DFT results

Compound, Symmetry, System, Functional, Remark, Result, measured
Ni₈Mg, I4/mmm, lattice parameters set to Ni₈Al values, MACE-MPA-0 (machine-learned potential), -, elastic constant C44 124.0 GPa; Poisson's ratio (Hill average) 0.313; longitudinal speed of sound in a polycrystal 6.017 km/s; transverse speed of sound in a polycrystal 3.140 km/s; elastic Debye temperature 469.2 K, -
Nb2Au4Cd3, P-3m1, -, PET-MAD-S 1.6 (machine-learned potential), -, elastic constant C44 26.59 GPa; Poisson's ratio (Hill average) 0.387; longitudinal speed of sound in a polycrystal 3.523 km/s; transverse speed of sound in a polycrystal 1.513 km/s; elastic Debye temperature 192.7 K, -
TiBi₂FeO₆, R3, -, MACE-MPA-0 (machine-learned potential), -, elastic constant C44 25.11 GPa; Poisson's ratio (Hill average) 0.378; longitudinal speed of sound in a polycrystal 4.039 km/s; transverse speed of sound in a polycrystal 1.786 km/s; elastic Debye temperature 253.7 K, -
SrCoCuGa₂, P4/mmm, -, MACE-MPA-0 (machine-learned potential), -, elastic constant C44 16.59 GPa; Poisson's ratio (Hill average) 0.283; longitudinal speed of sound in a polycrystal 4.287 km/s; transverse speed of sound in a polycrystal 2.360 km/s; elastic Debye temperature 288.7 K, -
Nb₆V₇, R3̄m, -, PET-OMat-S (machine-learned potential), -, elastic constant C44 49.02 GPa; Poisson's ratio (Hill average) 0.373; longitudinal speed of sound in a polycrystal 5.574 km/s; transverse speed of sound in a polycrystal 2.506 km/s; elastic Debye temperature 334.4 K, -
ordered Ga₀.₂Al₀.₈Sb, I4̄m2, -, MACE-MPA-0 (machine-learned potential), -, elastic constant C44 33.38 GPa; Poisson's ratio (Hill average) 0.293; Vickers hardness (empirical estimate) 3.828 GPa; longitudinal speed of sound in a polycrystal 4.452 km/s; transverse speed of sound in a polycrystal 2.408 km/s; elastic Debye temperature 257.9 K, -
Co₅Al₃, P3m1, -, r²SCAN, doubtful, elastic constant C44 53.89 GPa; Poisson's ratio (Hill average) 0.344; longitudinal speed of sound in a polycrystal 5.923 km/s; transverse speed of sound in a polycrystal 2.892 km/s; elastic Debye temperature 421.3 K, -
Co₂NiGe, P4/mmm, -, MACE-MPA-0 (machine-learned potential), doubtful: it relaxed to a cell whose proportions differ from the given one's by over 8%, elastic constant C44 116.8 GPa; Poisson's ratio (Hill average) 0.329; longitudinal speed of sound in a polycrystal 5.704 km/s; transverse speed of sound in a polycrystal 2.880 km/s; elastic Debye temperature 427.3 K, -
W5SiN6, P3m1, -, MACE-MPA-0 (machine-learned potential), -, elastic constant C44 74.20 GPa; Poisson's ratio (Hill average) 0.329; longitudinal speed of sound in a polycrystal 5.405 km/s; transverse speed of sound in a polycrystal 2.731 km/s; elastic Debye temperature 403.9 K, -
Sr4SnS5, I4/m, -, PET-MAD-S 1.6 (machine-learned potential), -, elastic constant C44 25.13 GPa; Poisson's ratio (Hill average) 0.241; longitudinal speed of sound in a polycrystal 5.052 km/s; transverse speed of sound in a polycrystal 2.952 km/s; elastic Debye temperature 324.7 K, -
YbBiO₂, R3̄m, -, MACE-MPA-0 (machine-learned potential), -, elastic constant C44 27.42 GPa; Poisson's ratio (Hill average) 0.302; longitudinal speed of sound in a polycrystal 3.978 km/s; transverse speed of sound in a polycrystal 2.119 km/s; elastic Debye temperature 267.9 K, -
9R-ZnS, R3m, -, Stillinger-Weber (force field), -, elastic constant C44 20.41 GPa; Poisson's ratio (Hill average) 0.372; longitudinal speed of sound in a polycrystal 5.159 km/s; transverse speed of sound in a polycrystal 2.327 km/s; elastic Debye temperature 289.1 K, "ZnS (F-43m): Poisson's ratio = 0.318 (isotropic average of measured elastic constants), transverse speed of sound = 2.776 km/s (295 K, Voigt-Reuss-Hill average of measured elastic constants); ZnS (sphalerite, F-43m): longitudinal speed of sound = 5.36 km/s; ZnS (zincblende, F-43m): Debye temperature = 315 K"
Rb₂NaAuH₆, I4/mmm, -, PET-MAD-S 1.6 (machine-learned potential), -, elastic constant C44 11.29 GPa; Poisson's ratio (Hill average) 0.160; longitudinal speed of sound in a polycrystal 2.877 km/s; transverse speed of sound in a polycrystal 1.830 km/s; elastic Debye temperature 231.8 K, -
MgCePt₂P₂, P3̄m1, -, PET-OMat-S (machine-learned potential), -, elastic constant C44 19.16 GPa; Poisson's ratio (Hill average) 0.382; longitudinal speed of sound in a polycrystal 3.861 km/s; transverse speed of sound in a polycrystal 1.685 km/s; elastic Debye temperature 215.3 K, -
CrBO₄, I4̄, -, PET-OMat-S (machine-learned potential), -, elastic constant C44 27.33 GPa; Poisson's ratio (Hill average) 0.172; longitudinal speed of sound in a polycrystal 5.103 km/s; transverse speed of sound in a polycrystal 3.210 km/s; elastic Debye temperature 445.1 K, -
TiFeBC, P4/nmm, -, MACE-MPA-0 (machine-learned potential), not the ground state, elastic constant C44 93.31 GPa; Poisson's ratio (Hill average) 0.289; longitudinal speed of sound in a polycrystal 7.944 km/s; transverse speed of sound in a polycrystal 4.326 km/s; elastic Debye temperature 679.1 K, -